DFT results

Q: What does DFT (PBEsol) give for Ba2SrSeO6 in Fm-3m?
A: The volume is 14.5 Å³ per atom.

Q: What does MACE-MPA-0 (machine-learned potential) give for Ni6Ga4AlSi in I4/mmm?
A: The volume is 12.1 Å³ per atom.

Q: What does DFT (PBEsol) give for FeCo2Pt in P4/mmm?
A: The volume is 11.9 Å³ per atom.

Task: estimate the LAK result for PtNi5Sn2 in I4/mmm.
Answer: volume 13.9 Å³ per atom

Task: estimate the HSE06 hybrid DFT result for SrCaPt2Ga in C2.
Answer: volume 22.7 Å³ per atom

Q: What does DFT (PBEsol) give for ordered Mg0.25Cd0.25Zn0.5Te0.25Se0.75 in Cm?
A: The volume is 26.1 Å³ per atom.

Q: What does rMS-RPBEl give for Na2Pd3Se4 in Fmmm?
A: The volume is 24.2 Å³ per atom.

Task: estimate the r²SCAN+SOC result for V6WGe in Pm-3.
Answer: volume 13.7 Å³ per atom

Q: What does DFT (PBEsol) give for Sr2Nb2Se7 in Cmc2_1?
A: The volume is 25.6 Å³ per atom.

Q: What does r²SCAN+rVV10 give for CaYSeS in R3m?
A: The volume is 23.0 Å³ per atom.

Q: What does SevenNet-l3i5 (machine-learned potential) give for ordered Sn0.3Si0.7 in I-4m2 (-1.5% [110] uniaxial strain)?
A: The volume is 24.4 Å³ per atom.

Q: What does r2SCAN meta-GGA give for CoGa2Se4 in I-42m (biaxial ε∥ = +0.75%, (001) plane)?
A: The volume is 24.0 Å³ per atom.

Task: estimate the DFT (PBEsol) result for Cs2K2Cu3Ag in Pmm2.
Answer: volume 35.1 Å³ per atom

Task: estimate the HSE12s result for MgAg2Cu in I4/mmm (biaxial ε∥ = -1.2%, (110) plane).
Answer: volume 16.4 Å³ per atom

Q: What does r2SCAN meta-GGA give for HfTiZrNi4Sb4 in I-4?
A: The volume is 19.4 Å³ per atom.

Task: estimate the r2SCAN meta-GGA result for ZnS in Pmmn.
Answer: volume 21.3 Å³ per atom
When ZnS (8-layer polytype, P63mc) is measured, the volume is 19.71 Å³/atom (diffraction).